Calculated properties

Measurements on unstrained TiO2 (anatase, I41/amd) find a smallest direct gap of 3.98 eV (experiment quoted from earlier work). titania-II [Pbcn] ((100) biaxial strain, ε_∥ = +1.5%, ε_⊥ = 0) was studied in PBE, where its computed direct band gap equals 2.525 eV.
BiSe3Tl3 [R3m] was studied in SevenNet-l3i5 (machine-learned potential), where its G_VRH equals 3.37 GPa, its isotropic Young's modulus in the Voigt–Reuss–Hill (VRH) scheme equals 9.16 GPa, its c11 equals 17.58 GPa, its c12 equals 8.03 GPa, its c13 equals 8.51 GPa and its c33 equals 12.40 GPa.
Within r2SCAN, Pb3Zn3S5Te [P3m1] (on the lattice of Cd3Zn3S5Te) is found to have an avg. NN distance r_NN of 2.376 Å and an average of the 4 shortest interatomic distances from the Pb site of 2.695 Å.
AlCu2Ir [R3m] was studied in PET-OMat-S (machine-learned potential) (remark: without LO-TO splitting), where its maximum zone-center phonon frequency (no LO-TO splitting) equals 310 1/cm.